| Formula | Space group | Case | Theory | Volume [Å³ per atom] | expt. |
|---|---|---|---|---|---|
| Hf4Sn2Bi3Sb3 | Fmm2 | - | BEEF-vdW | 25.6 | - |
| NiAs-type PtSn | P63/mmc | +0.75% biaxial strain in the (0001) plane | DFT-r2SCAN | 20.5 | unstrained PtSn (P63/mmc): volume = 19.78 Å³/atom (diffraction) |
| MgHf2C | R-3m | - | DFT-PBEsol | 17.6 | - |
| ZnPd3 | Pm-3m | +0.75% isotropic strain within the (001) plane | r²SCAN-L | 14.9 | - |
| AgZnPd4Ca4 | C2/m | - | DFT-HSE06 | 22.0 | - |
| alpha-elemental boron | - | - | DFT-r2SCAN | 7.2 | volume = 7.32 Å³/atom (diffraction) |
| Ga2CuAgO4 | P-6m2 | - | DFT-PBEsol | 11.4 | - |
| diindium trioxide | C2/m | - | r²SCAN+D4 | 12.2 | In2O3 (R-3c): volume = 12.61 Å³/atom (diffraction) |
| fergusonite LaNbO4 | C2/c | -2% biaxial strain in the (010) plane | DFT-r2SCAN | 13.7 | unstrained LaNbO4 (C2/c): volume = 13.85 Å³/atom (diffraction) |
| BaKAs | P6_3/mmc | - | PET-OMat-S (machine-learned potential) | 34.4 | - |
| Mo2Ti3 | R-3m | +1% isotropic strain within the (0001) plane | MACE-MPA-0 (machine-learned potential) | 16.4 | - |
| Ca5BaSi2O2 | Imm2 | - | DFT-PBEsol | 22.0 | - |
| Co3PtN | Pm-3m | - | TPSS | 10.8 | - |
| GaAuTi | F-43m | - | DFT-r2SCAN | 18.5 | - |
| platinum diboride | Pmmn | - | PET-MAD-S 1.6 (machine-learned potential) | 9.9 | - |
| LaHgHfAs3 | P21/m | - | HSE03 | 23.4 | - |